Computed values

formula & space group & case & method & remark & highest-frequency Γ mode without LO–TO splitting [cm-1] & expt. \\
\hline
γ-gallium selenide & R3m & - & PET-OMAD-S+D3(BJ) (machine-learned potential) & without LO-TO splitting & 307 & highest zone-centre phonon = 307.4 cm⁻¹ (γ, single crystal, 298 K, A1 mode, Raman scattering) \\
layered MoLiO$_{2}$ & R$\bar{3}$m & P = 6 GPa & HSE12s & without LO-TO splitting & 719 & - \\
Y$_{3}$MgO & Pm$\bar{3}$m & - & GGA-PBEsol & without LO-TO splitting & 370 & - \\
LaFCl$_{2}$ & P6$_{3}$/mmc & - & PET-MAD-S 1.6+D3(BJ) (machine-learned potential) & without LO-TO splitting & 330 & - \\
CaK$_{2}$IBr$_{3}$ & Cm & uniaxial [010] strain of +1% & r2SCAN meta-GGA & without LO-TO splitting & 199 & - \\
ordered Cd$_{0.25}$Mg$_{0.75}$S & Pmm2 & - & SG4 & without LO-TO splitting & 355 & - \\
post-perovskite magnesium metasilicate & - & uniaxial [010] strain of -1% & r2SCAN meta-GGA & without LO-TO splitting & 829 & unstrained MgSiO3 (R-3): highest zone-centre phonon = 802 cm⁻¹ (powder, 293 K, Raman spectroscopy) \\
Ba3Ti2O7 & Fmm2 & - & r2SCAN meta-GGA & without LO-TO splitting & 616 & - \\
InNiRhHg & F$\bar{4}$3m & - & GGA-PBEsol & without LO-TO splitting & 183 & - \\
ordered PbS$_{0.75}$Se$_{0.25}$ & I4/mmm & - & PET-MAD-S 1.6 (machine-learned potential) & without LO-TO splitting & 193 & - \\
MgSO$_{4}$ (magnesium sulfate) & I$\bar{4}$ & - & r2SCAN meta-GGA & without LO-TO splitting & 1152 & MgSO4 (Pnma): highest zone-centre phonon = 1256 cm⁻¹ (powder, Raman spectroscopy) \\
VAg$_{3}$Te$_{4}$ & P$\bar{4}$3m & biaxially strained by +2% in the (110) plane & HISS & without LO-TO splitting & 280 & - \\